We ran r2SCAN on caesium pertechnetate in No. 62 and found that its self-trapping energy EST of a hole is 1.03 eV and its self-trapped hole (STH) level above Ev is 2.41 eV.

We ran G0W0 from r²SCAN on Hg4SiO4 in No. 88 (start: r²SCAN) and found that its min. Eg^dir (G0W0, r2SCAN start) is 2.32 eV and its energy difference between the lowest direct and fundamental quasiparticle gaps (G₀W₀, r²SCAN starting point) is 0.00 eV.

We ran r2SCAN on Sr4Ti3GeO12 in Im-3m and found that its density is 5.39 g/cm3, its signed distance to the hull of all other phases (positive above) is 6 meV/atom and its cohesive energy per atom is 6.17 eV per atom.

When the (100) facet of TaIr in No. 123 is calculated with PBE, the surface energy is 2.86 J m-2.

As measured, Li2PtF6 (Na2SnF6 type, P21/c) has a density of 5.33 g/cm³ (direct density measurement). When lithium hexafluoroplatinate(IV) in No. 149 is calculated with r2SCAN, the density is 5.48 g/cm3, the signed distance to the hull of all other phases (positive above) is 25 meV/atom and the cohesive energy per atom is 3.89 eV per atom.

When cubic cesium trichlorostannate is calculated with r²SCAN+rVV10, the enthalpy of formation is -1.70 eV per atom.

We ran a hybrid's calculation of manganese's light (HSE06 ΔSCF on r²SCAN+U's structure, scaled to measurement) on monoclinic lanthanum orthotantalate and found that its Mn⁴⁺ ²E emission energy is 1.80 eV.

When Ni4SiP in P4/mmm is calculated with r2SCAN (remark: the magnetic order is undecided), the highest magnetic moment on any atom is 0.07 μ_B, the magnetization is 0.04 T, the absolute DOS spin polarization at EF is 2 % and the energy gain of the FM state over the most stable alternative spin configuration is 0.0 meV per magnetic atom.

We ran r2SCAN on GaN: GaN with 1 C and 1 O added, and 1 N removed, in charge state +2, structure 031a81 and found that its E − E_initial is -4.98 eV.

We ran r2SCAN on the (100) facet of TbNi2Sb2 in No. 129 and found that its r²SCAN adsorption energy E_ads of molecularly adsorbed CH4 is -0.27 eV.

We ran RPBE on the (100) facet of perovskite-type CeRh3B and found that its RPBE adsorption energy of N is -0.62 eV, its RPBE adsorption energy of O is -1.10 eV and its DFT-RPBE ΔΔE_ads(N − O) is 0.47 eV.

When H in Rh with 1000 ppm Ir at 150 °C is calculated with PBE with harmonic solubility and trapping, the log10(KS,app [mol/(m³ Pa^½)]) is -2.98.